Calculated properties

At the DFT (r2SCAN) level, arsenopyrite-type RuSbTe shows an enthalpy of formation of -0.38 eV atom⁻¹.
According to DFT (PBEsol), half-Heusler GaPtTa has an enthalpy of formation of -0.58 eV atom⁻¹.
According to DFT (r2SCAN), Ge2Pb7C in R3m has an enthalpy of formation of 0.57 eV atom⁻¹.
At the r2SCAN+rVV10 level, Ge5Si3Sn2 in R3m shows an enthalpy of formation of 0.08 eV atom⁻¹.
According to hybrid DFT (HSE06), Na3AgI3Br in Pm-3m has an enthalpy of formation of -1.26 eV atom⁻¹.
According to PET-OMAD-S (machine-learned potential), Mg2Rb2SnTe4 in C2/m has an enthalpy of formation of -0.82 eV atom⁻¹.
At the rVV10 level, MoRe3Se2Te6 in P3m1 shows an enthalpy of formation of 0.10 eV atom⁻¹.
At the WC level, LuHgOS in Cmme (remark: doubtful: it includes the strain energy of another functional's geometry) shows an enthalpy of formation of -1.84 eV atom⁻¹.
At the OFR2 level, AgAs3Ti2 in P-4m2 shows an enthalpy of formation of -0.50 eV atom⁻¹.
According to DFT (r2SCAN), pseudocubic P4Si3 in P-43m has an enthalpy of formation of -0.14 eV atom⁻¹.
At the r2SCAN+rVV10 level, hexagonal vanadium disilicide shows an enthalpy of formation of -0.49 eV atom⁻¹. As measured, VSi2 (P6222) has a formation enthalpy of -112 kJ/mol (give or take 0.021, by high-temperature calorimetry).
According to hybrid DFT (HSE06), CdHg5Se2Te4 in Cm has an enthalpy of formation of -0.34 eV atom⁻¹.
According to RPA@r2SCAN, BGa2NP2 in Cm has an enthalpy of formation of -0.39 eV atom⁻¹.
According to DFT (LDA), HfPtZn4 in P6/mmm (remark: doubtful: it includes the strain energy of another functional's geometry) has an enthalpy of formation of -0.38 eV atom⁻¹.
At the vdW-DF2 level, TiPt2S2Se4 in P3m1 (remark: doubtful: it includes the strain energy of another functional's geometry) shows an enthalpy of formation of -0.52 eV atom⁻¹.
At the PET-MAD-S 1.6 (machine-learned potential) level, Nb5Pt in C2/m shows an enthalpy of formation of -0.24 eV atom⁻¹.
At the MS-B86bl level, ScAgGa in Imm2 shows an enthalpy of formation of -0.53 eV atom⁻¹.
According to DFT (r2SCAN), SnGe3Si6 in Imm2 has an enthalpy of formation of 0.05 eV atom⁻¹.
At the hybrid DFT (HSE06) level, AgGaZr in P-6m2 (remark: doubtful: it includes the strain energy of another functional's geometry) shows an enthalpy of formation of -0.36 eV atom⁻¹.
At the DFT (PBEsol) level, O3SrZn2 in Cmmm shows an enthalpy of formation of -1.72 eV atom⁻¹.
According to DFT (r2SCAN), AlTa5 in Cmmm has an enthalpy of formation of -0.08 eV atom⁻¹.
According to DFT (PBEsol), GaPtSc in P-6m2 has an enthalpy of formation of -1.00 eV atom⁻¹.
According to AM05, CaAlBiO in P63mc (remark: doubtful: it includes the strain energy of another functional's geometry) has an enthalpy of formation of -1.43 eV atom⁻¹.
At the DFT (PBEsol) level, V2MoO8 in Cm shows an enthalpy of formation of -2.18 eV atom⁻¹.